crystal  space group  measured  theory  result
A15 V3Ir  Pm-3n  a = 4.785 Å (Cr3Si type)  vdW-DF3-opt2  lattice constant a 4.751 Å
Sr2Nb2O7  Cmc21  a = 3.933, b = 26.726, c = 5.683 Å (diffraction, on the paper's own axes)  HSEsol  lattice constant a 3.924 Å; lattice constant b 26.767 Å; lattice constant c 5.657 Å
ω-tungsten diboride  -  a = 2.981 Å (powder, 300 K, X-ray diffraction)  RPBE  lattice constant a 3.032 Å; lattice constant c 14.111 Å
alpha-CsCl  Pm-3m  a = 4.12 Å (CsCl structure, 293 K)  PBE0  lattice constant a 4.169 Å
EuB6  Pm-3m  a = 4.185 Å (cubic)  B3LYP  lattice constant a 4.186 Å
CePt2  Fd-3m  a = 7.723 Å (C15 Cu2Mg type)  HSE06+D3  lattice constant a 7.638 Å
La2O2Te  I4/mmm  a = 4.119, c = 13.085 Å (powder X-ray diffraction)  GGA-PBEsol  lattice constant a 4.083 Å; lattice constant c 12.948 Å
Y5Pb3  P63/mcm  -  BLYP  lattice constant a 9.170 Å; lattice constant c 6.789 Å
Ba2SmInSe5  Cmc21  a = 4.287, b = 18.805, c = 13.25 Å (153 K, diffraction, on the paper's own axes)  GGA-PBEsol  lattice constant a 4.276 Å; lattice constant b 18.716 Å; lattice constant c 13.181 Å
NaMgF3 (sodium magnesium fluoride)  Pnma  a = 5.492, b = 7.674, c = 5.365 Å (diffraction, on the paper's own axes)  vdW-DF2  lattice constant a 5.579 Å; lattice constant b 7.774 Å; lattice constant c 5.418 Å
KInS2  C2/c  -  rVV10  lattice constant a 11.102 Å; lattice constant b 11.102 Å; lattice constant c 15.032 Å; cell angle β 100.73 degrees
Ba2V2Te2O11  P21/m  -  SCAN  lattice constant a 7.497 Å; lattice constant b 7.657 Å; lattice constant c 9.597 Å; cell angle β 93.77 degrees